Simulation summary

| crystal | space group | system | functional | result | experiment |
|---|---|---|---|---|---|
| rhombohedral Nb3Mo3SnSi | R3 | - | DFT (r2SCAN) | absorption cross section per unit volume of a small sphere in water from 400 to 700 nm 9.3 μm²/μm³; absorption cross section per unit volume of a small sphere in water from 700 to 1350 nm 3.4 μm²/μm³ | - |
| K3TlPu2S6 | C2/m | - | hybrid DFT (HSE06) | calculated smallest direct gap 0.82 eV | - |
| rhombohedral InTe | R3m | - | r2SCAN+rVV10 | occupied Te 5p band centre relative to the VBM -2.80 eV | - |
| triclinic RbCeSn2Br8 | P-1 | Sn-119 Mossbauer data | DFT (r2SCAN) | Sn isomer shift relative to CaSnO3 or SnO2 3.91 mm/s; Mössbauer quadrupole splitting of tin 1.07 mm/s; principal EFG component V_zz at the Sn site -12.7 ×10²¹ V/m²; Sn-site field-gradient asymmetry parameter 0.24 | - |
| cubic CuSe | F-43m | - | DFT (r2SCAN) | mean atomic volume 20.1 A^3/atom | CuSe (P63/mmc): volume 19.31 Å³/atom (diffraction) |
| tetragonal Ba4AsP2 | I-42d | - | r2SCAN+rVV10 | mean atomic volume 33.5 A^3/atom | - |
| Zr2V4Co3C3 | C2/c | - | DFT (r2SCAN) | ⟨V_Bader⟩(Zr) 12.9 Å^3; ⟨V_Bader⟩(V) 9.3 Å^3; ⟨V_Bader⟩(Co) 15.9 Å^3; ⟨V_Bader⟩(C) 11.2 Å^3 | - |
| hexagonal Re3N | P-6m2 | - | DFT (r2SCAN) | principal EFG component V_zz at the N site 1.32 ×10²¹ V/m²; N-site field-gradient asymmetry parameter 0.00; unsigned quadrupole coupling constant (QCC) of N 0.652 MHz; position of the highest-frequency peak in the nitrogen NQR spectrum 0.489 MHz | - |